Calculated properties

Co₂H₃Mn₂O₈ [No. 6]
functional: r2SCAN
mean atomic volume: 7.7 Å3/atom

LiB3F10 [P1]
functional: r2SCAN
mean atomic volume: 12.0 Å3/atom

Ca4AgPSe2 [Cmmm]
functional: r2SCAN
mean atomic volume: 26.9 Å3/atom

Cu₂S₅ [No. 4]
functional: r2SCAN+rVV10
mean atomic volume: 20.2 Å3/atom

ThPt6B3 [P-6m2]
functional: r2SCAN
mean atomic volume: 16.0 Å3/atom

tungsten carbide [No. 166]
functional: r2SCAN
mean atomic volume: 10.4 Å3/atom
experiment: WC (P-6m2): volume = 10.38 Å³/atom (300 K, diffraction)

Ba₃O₅Ti [No. 108]
functional: r2SCAN
mean atomic volume: 17.7 Å3/atom

In₂Pd₃Rh₃Si [No. 189]
functional: r2SCAN
mean atomic volume: 15.4 Å3/atom

RhVO4 [Cm]
functional: r2SCAN
mean atomic volume: 10.1 Å3/atom

AgVO3 [Pnma]
functional: r2SCAN+U
mean atomic volume: 14.5 Å3/atom
experiment: AgVO3 (C2/c): volume = 14.08 Å³/atom (diffraction)

As₄MoTi [No. 8]
functional: PBE
mean atomic volume: 17.5 Å3/atom

Pd3Sb [I4/mcm]
functional: r2SCAN
mean atomic volume: 16.6 Å3/atom